First-principles data

CsSrH2F (P4/mmm)
functional: r2SCAN+D3(BJ)-ATM
volume: 22.1 A^3/atom

tetragonal YPt3P (P4mm, #99)
functional: PBEsol
volume: 17.0 A^3/atom

hexagonal lanthana (P-3m1, #164), +1.6% biaxial strain in the (10-10) plane
functional: r2SCAN
volume: 16.6 A^3/atom
experimental value: unstrained La2O3 (Ia-3): volume = 18.62 Å³/atom (diffraction)

Al5Sn (Cmmm)
functional: r2SCAN
volume: 17.8 A^3/atom

orthorhombic Ga4P2AsSb (Pmm2, #25)
functional: PET-MAD-S 1.6 (machine-learned potential)
volume: 22.9 A^3/atom

V5Ni (P2/m)
functional: r2SCAN
volume: 12.7 A^3/atom

hexagonal VRu3 (P6_3/mmc, #194)
functional: PBEsol
volume: 13.2 A^3/atom

BAl2N3 (Cmc21)
functional: PBEsol
volume: 8.7 A^3/atom

CdI2-type platinum(IV) oxide
functional: LDA+U
volume: 10.8 A^3/atom

trigonal Al2C (P-3m1, #164)
functional: HSE06
volume: 12.3 A^3/atom

Ba3CaTe4 (Cmmm), +1% biaxial strain in the (001) plane
functional: r2SCAN
volume: 41.7 A^3/atom

tetragonal Cs2K2OAt2 (I4/mmm, #139)
functional: PBEsol
volume: 40.7 A^3/atom

monoclinic Na2N2Cl (C2/m, #12)
functional: vdW-DF3-opt2
volume: 16.8 A^3/atom

cubic CaIn2Se4 (Fd-3m, #227)
functional: r2SCAN
volume: 28.5 A^3/atom

orthorhombic osmium diboride
functional: PBEsol
volume: 9.0 A^3/atom
experimental value: volume = 9.18 Å³/atom (diffraction)

tetragonal ordered CdS0.5Se0.5 (I4_1/amd, #141), at 2 GPa
functional: PET-MAD-S 1.6 (machine-learned potential)
volume: 21.0 A^3/atom

rhombohedral ordered Zr0.75Ti0.25S2 (R-3m, #166), at 2 GPa
functional: r2SCAN+D3(BJ)
volume: 21.3 A^3/atom

rhombohedral NaCdTeI (R3m, #160)
functional: r2SCAN
volume: 32.2 A^3/atom

trigonal magnesium orthogermanate (P-3m1, #164)
functional: PBEsol
volume: 11.0 A^3/atom
experimental value: Mg2GeO4 (Fd-3m): volume = 10.01 Å³/atom (diffraction)

rhombohedral bismuth(III) telluride (R3m, #160)
functional: PET-MAD-S 1.6+D3(BJ) (machine-learned potential)
volume: 35.2 A^3/atom
experimental value: Bi2Te3 (R-3m): volume = 33.87 Å³/atom (diffraction)

CuS (P63mc), +1.2% biaxial strain in the (0001) plane
functional: r2SCAN+D3(BJ)-ATM
volume: 17.2 A^3/atom
experimental value: unstrained CuS (P63/mmc): volume = 17.04 Å³/atom (diffraction)

tetragonal Ti3MoCuNi (I4/mmm, #139), +1% biaxial strain in the (110) plane
functional: HSE06
volume: 14.7 A^3/atom

monoclinic ZrTi3Zn2N2 (Pm, #6)
functional: r2SCAN+rVV10
volume: 13.6 A^3/atom

tetragonal Ba2SrNSb (P4/mmm, #123)
functional: AM05
volume: 30.9 A^3/atom

rutile hafnia (P4_2/mnm, #136), -1% biaxial strain in the (001) plane
functional: LAK
volume: 12.4 A^3/atom
experimental value: unstrained HfO2 (P21/c): volume = 11.53 Å³/atom (diffraction)

O3-NaCoO2 (R-3m)
functional: r2SCAN
volume: 9.3 A^3/atom

ScPtAg (I4mm)
functional: HISS
volume: 17.8 A^3/atom

rhombohedral Ga3BP4 (R3m, #160), at 5 GPa
functional: GFN1-xTB (tight binding)
volume: 18.9 A^3/atom

cubic BeZn3S4 (P-43m, #215), -0.8% uniaxial strain along [001]
functional: PBEsol
volume: 17.8 A^3/atom

monoclinic Si6CSn3Ge2 (C2, #5)
functional: PET-OMAD-S (machine-learned potential)
volume: 21.4 A^3/atom

chalcopyrite Ga0.5Al0.5P
functional: LDA
volume: 20.1 A^3/atom

cubic Nb3CrC4 (Pm-3m, #221), +1% biaxial strain in the (001) plane
functional: AM05
volume: 10.8 A^3/atom